Calculated properties

AgCu2Al in P-6m2 was studied in PBEsol, where its θ_D from elastic constants equals 357.3 K. Cs2Pb2STe2 in C2/m was studied in r2SCAN, where its enthalpy of formation equals -0.88 eV atom⁻¹. Within r2SCAN, In2AsN in P4/mmm (at 8 GPa) is found to have a lattice parameter along the a axis of 3.638 Å, a unit-cell edge length c of 5.113 Å, a ρ of 7.817 g/cm³, an average distance from each atom to its closest neighbor of 2.557 Å, a min. In–1NN distance of 2.557 Å and a d_max from In to its first coordination shell of 2.572 Å. Mn3Pt in Pm-3m was studied in PET-OMat-S (machine-learned potential), where its enthalpy of formation equals -0.20 eV atom⁻¹. Within RPA@r2SCAN, MgGeP2O8 in C2/m is found to have an enthalpy of formation of -2.39 eV atom⁻¹. Within PET-OMat-S (machine-learned potential), WPt2Ni in I-4m2 is found to have an elastic constant C44 of 124.5 GPa, a Poisson's ratio (Voigt–Reuss–Hill average) of 0.343, a longitudinal wave speed c_L in a polycrystal of 4.582 km s⁻¹, a S-wave velocity of the polycrystalline material of 2.241 km s⁻¹ and a θ_D from elastic constants of 307.8 K. strontium selenate (SrSeO4) in I41/amd was studied in r2SCAN+rVV10, where its volume per atom equals 15.3 A^3/atom. Experiment gives SrSeO4 (P21/c) a volume of 14.52 Å³/atom (diffraction). InAlO3 in R3m was studied in PBEsol+D3(BJ), where its volume per atom equals 10.9 A^3/atom. CsPbBr2Cl in Cmc21 was studied in PBEsol, where its calculated E_g equals 2.74 eV. In experiments on CsPbBr2Cl (alloy, Pnma), the band gap is 2.59 eV. Within MS-PBEl, MgCd2HgS4 in Pm is found to have a volume per atom of 25.4 A^3/atom. Within PBEsol, Lu3SnC in Pm-3m is found to have an intrinsic resistivity at 300 K of 25.5 μΩ·cm. Na6AgAuO2 in P-6m2 was studied in HSE06, where its enthalpy of formation equals -0.59 eV atom⁻¹.